Calculated properties

rock-salt SnSe (space group Fm-3m), -4.5% uniaxial strain along [111] / PET-OMat-S (machine-learned potential) / mean atomic volume 27.4 Å^3/atom [expt.: unstrained SnSe (Fm-3m): volume = 27.27 Å³/atom (diffraction)]
orthorhombic Sc₂ZrPt₃ (space group Immm, orthorhombic) / DFT-HSE06 / mean atomic volume 18.7 Å^3/atom
RbCdLaF6 (space group P312) / SevenNet-0 (machine-learned potential) / mean atomic volume 22.6 Å^3/atom
tetragonal CsRbCaCl₄ (space group I4mm, tetragonal) / MS2 / mean atomic volume 34.7 Å^3/atom
trigonal CsPbIrH₆ (space group P3m1, trigonal) / DFT (LDA) / mean atomic volume 14.2 Å^3/atom
tetragonal Cs₂GeF₂Cl₄ (space group I4/mmm, tetragonal) / DFT-PBEsol / mean atomic volume 27.6 Å^3/atom
cubic Cu₇Sn (space group Fm3̄m, cubic) / r²SCAN+SOC / mean atomic volume 12.8 Å^3/atom
tetragonal PdNiGa (space group P4/nmm, tetragonal) / DFT-r2SCAN / mean atomic volume 13.4 Å^3/atom
cubic ScZrRuZn (space group F4̄3m, cubic) / DFT-PBEsol / mean atomic volume 17.1 Å^3/atom
Mg2Zn3Te5 (space group I-4m2) / DFT-PBEsol / mean atomic volume 30.0 Å^3/atom
rhombohedral Y₂SnN (space group R3̄m, rhombohedral) / rev-vdW-DF2 / mean atomic volume 20.9 Å^3/atom
orthorhombic HfGeO₄ (space group Cmmm, orthorhombic), biaxial ε∥ = +3%, (001) plane / DFT-PBEsol / mean atomic volume 11.5 Å^3/atom [expt.: unstrained HfGeO4 (I41/a): volume = 10.34 Å³/atom (diffraction)]